First-principles data

## Cs$_{3}$RbTlAl$_{3}$S$_{8}$ (space group C2)
DFT-r2SCAN results
cell volume per atom: 31.9 Å³ per atom

## CaNd$_{2}$Os$_{3}$Si$_{9}$ (space group Fmm2)
DFT-r2SCAN results
cell volume per atom: 17.8 Å³ per atom

## tetragonal WO$_{3}$ (space group P4/nmm)
DFT-r2SCAN results
cell volume per atom: 13.9 Å³ per atom
expt.: volume = 13.83 Å³/atom (diffraction)

## hcp Ho
DFT-r2SCAN results
cell volume per atom: 31.6 Å³ per atom
expt.: volume = 31.12 Å³/atom (diffraction)

## NiZr$_{2}$N$_{3}$ (space group P2$_{1}$/m)
DFT-r2SCAN results
cell volume per atom: 13.0 Å³ per atom

## Cs2LiGaAs2 (space group Pmma)
HSE06+D3 results
cell volume per atom: 29.8 Å³ per atom

## LaHg2Ga3 (space group Cmcm)
DFT-r2SCAN results
cell volume per atom: 21.8 Å³ per atom

## Zn5Ni24RuO30 (space group C2/m)
r²SCAN+U results
cell volume per atom: 9.3 Å³ per atom